DFT results

Crystal & Symmetry & Case & experiment & Theory & Remark & Result \\
\hline
CaMg & Pm$\bar{3}$m, no. 221 & - & - & PBE+D3(BJ) & - & density of states within about 0.4 eV of the Fermi energy 0.783 states/eV per atom; relative energy E$_{rel}$ (reference: R$\bar{3}$m ordering) -163.8 meV per atom \\
Zr$_{2}$V$_{3}$Au$_{3}$ & P6$_{3}$/mcm, no. 193 & - & - & GGA-PBE & - & cell volume per atom 18.5 A^3/atom \\
Bi2Te2ClI & P3m1 & - & - & PET-OMAD-S+D3(BJ) (machine-learned potential) & - & elastic modulus C$_{44}$ 16.40 GPa; Poisson's ratio (Hill) 0.304 \\
LuSi2TaO8 & I-4 & +1.2% biaxial strain in the (001) plane & - & MACE-MPA-0+D3(BJ) (machine-learned potential) & - & E$_{strained}$ − E$_{unstrained}$ 3.966 meV per atom; average in-plane stress (tensile positive) 5.346 GPa \\
Sr3ZrTiO7 & I4mm & - & - & rigid-ion Morse (force field) & - & K$_{0}$ 135 GPa \\
Fe3Co & Pm-3m & - & - & AM05 & - & density of states within about 0.2 eV of the Fermi energy 1.256 states/eV per atom; spin polarisation in the vicinity of the Fermi level -71.00 %; maximum local spin moment 2.621 μ_B \\
LaYAl$_{2}$O$_{6}$ & P4/mmm, no. 123 & pressurized to 3 GPa & - & r²SCAN & - & cell parameter a 3.717 Å; lattice parameter c 7.433 Å; D$_{calc}$ 6.109 g/cm³; mean NN distance 2.001 Å; minimum distance from Y to its nearest neighbors 2.590 Å; longest Y–X distance (X = first-shell neighbor) 2.628 Å \\
MnP-type nickel monosilicide & - & +6.75% [100]/[001] shear strain & - & GGA-PBE & doubtful: the k-mesh, or the interpolation on it, may be too coarse & density of states within about 0.2 eV of the Fermi energy 0.290 states/eV per atom \\
BaHfFe$_{2}$Si$_{2}$ & P4mm, no. 99 & - & - & GGA-PBE & - & density of states within about 0.2 eV of the Fermi energy 0.778 states/eV per atom; Voigt–Reuss–Hill shear modulus 39.18 GPa; Hill-averaged Young's modulus 96.93 GPa; elastic modulus C$_{11}$ 167.7 GPa; elastic modulus C$_{12}$ 42.88 GPa; elastic modulus C$_{13}$ 28.96 GPa \\
AgLiS & Cmcm, no. 63 & (010)-plane biaxial strain: -1% & - & LDA & - & E$_{strained}$ − E$_{unstrained}$ 0.604 meV per atom; average in-plane stress (tensile positive) -0.468 GPa \\
ordered CdSe$_{0.5}$Te$_{0.5}$ & R3m, no. 160 & +2.4% biaxial strain parallel to (0001), zero out-of-plane strain & - & HSEsol & - & computed direct band gap 0.829 eV \\
ordered WSe$_{1.5}$Te$_{0.5}$ & Cm, no. 8 & - & - & rVV10 & - & relative energy vs. the Imm2 ordering with 36% heteroatomic pairs -1.636 meV per atom \\
LuLaRu$_{6}$Si$_{4}$ & P6/mmm, no. 191 & (0001)-plane biaxial strain: -2% & - & r²SCAN & - & density of states within about 0.4 eV of the Fermi energy 0.761 states/eV per atom; average in-plane stress (tensile positive) -6.492 GPa \\
PbSiCS & - & nanosheet & - & GGA-PBEsol & - & computed bandgap energy 0.57 eV \\
cubic strontium titanate & Pm$\bar{3}$m, no. 221 & pressurized to 3 GPa & SrTiO3 (Pm-3m) at ambient pressure: Young's modulus 267 GPa; SrTiO3 (cubic, Pm-3m) at ambient pressure: C11 316 GPa (single crystal, 298 K, adiabatic), C12 102.5 GPa (single crystal), C44 123 GPa (single crystal); SrTiO3 (perovskite, Pm-3m) at ambient pressure: shear modulus 116.78 GPa (298 K, Hill average of single-crystal elastic constants, ultrasonic pulse) & rigid-ion Morse (force field) & - & Voigt–Reuss–Hill shear modulus 101.9 GPa; Hill-averaged Young's modulus 257.8 GPa; elastic modulus C$_{11}$ 277.7 GPa; elastic modulus C$_{12}$ 135.8 GPa; elastic modulus C$_{44}$ 129.8 GPa \\
CdZnS2 & P-4m2 & - & - & GGA-PBEsol & - & relative energy vs. the R3m polymorph -15.20 meV per atom \\
Ti3In2MnO9 & C2/m & - & - & PBE+U & - & ΔE$_{f}$ -2.69 eV atom⁻¹ \\
Zn3PBi & Pmm2 & +1.6% biaxial strain in the (001) plane & - & WC & - & cell volume per atom 22.0 A^3/atom \\
W$_{2}$Mo$_{2}$Se$_{3}$Te$_{5}$ & P3m1, no. 156 & (0001)-plane biaxial strain: +1.6% & - & rev-vdW-DF2 & - & E$_{strained}$ − E$_{unstrained}$ 6.144 meV per atom; average in-plane stress (tensile positive) 2.629 GPa \\
B2 MnAu & Pm-3m & - & - & LDA (VWN) & - & net spin moment 0.00 μ_B/atom \\
InLiO & C2/m, no. 12 & pressurized to 4 GPa & - & r²SCAN & - & density of states within about 0.4 eV of the Fermi energy 0.117 states/eV per atom \\
K$_{2}$MgMnF$_{6}$ & C2/m, no. 12 & - & - & HSE06 & - & maximum local spin moment 4.288 μ_B \\
titanium dioxide & Fd$\bar{3}$m, no. 227 & - & TiO2 (anatase, I41/amd): smallest direct gap 3.5 eV & GGA-PBEsol & - & computed direct band gap 3.309 eV \\
In2Ga2SeTe3 & Fmm2 & - & - & r²SCAN & - & hole conductivity effective mass (directional harmonic mean) 0.340 m_0 \\
Ti4Si3Ge & P2/m & -1% biaxial strain in the (001) plane & - & GGA-PBE & - & cell parameter a 4.330 Å; unit-cell parameter b 3.616 Å; lattice parameter c 7.657 Å; D$_{calc}$ 4.838 g/cm³; mean NN distance 2.620 Å; minimum distance from Ge to its nearest neighbors 2.672 Å \\
LiZn & P42/mmc & - & - & MACE-MPA-0 (machine-learned potential) & - & ΔE$_{f}$ -0.18 eV atom⁻¹ \\
ordered Mg$_{0.5}$Zn$_{0.5}$O & Cm, no. 8 & ordering with Cm symmetry, 44% of pairs unlike & - & MACE-MPA-0 (machine-learned potential) & - & ΔE$_{f}$ -2.17 eV atom⁻¹ \\
alpha-quartz GeO2 & P3221 & +3% biaxial strain in the (0001) plane & unstrained GeO2 (P3221): volume 13.53 Å³/atom (diffraction) & GGA-PBEsol & - & cell volume per atom 14.3 A^3/atom \\
ZnReS$_{4}$ & P2/m, no. 10 & pressurized to 3 GPa & - & SevenNet-l3i5 (machine-learned potential) & doubtful: it relaxed to a cell whose proportions differ from the given one's by over 8% & cell volume per atom 16.5 A^3/atom \\
SnGe3 & P-4m2 & +2% biaxial strain in the (110) plane & - & PBEsol+SOC & - & computed bandgap energy 0.00 eV \\
tetragonal barium titanate & - & uniaxial strain ε = -3% along [001] & unstrained BaTiO3 (P4mm): refractive index 2.4 (average index), size of the birefringence 0.064 (single crystal, at 600 nm); unstrained BaTiO3 (tetragonal perovskite, P4mm): electronic permittivity 5.3 (single crystal, ellipsometry) & GGA-PBE & - & lowest zone-centre optic mode frequency (negative when imaginary) -184.7 cm^-1; one-third of the trace of the high-frequency dielectric tensor 6.076; directionally averaged long-wavelength refractive index 2.465; refractive index difference n$_{e}$ − n$_{o}$ -0.177 \\
sodalite-type Cd$_{4}$Al$_{6}$O$_{12}$S & - & uniaxial strain ε = -3% along [111] & - & GGA-PBE & - & E$_{strained}$ − E$_{unstrained}$ 4.528 meV per atom; uniaxial stress σ (positive in tension) -2.920 GPa \\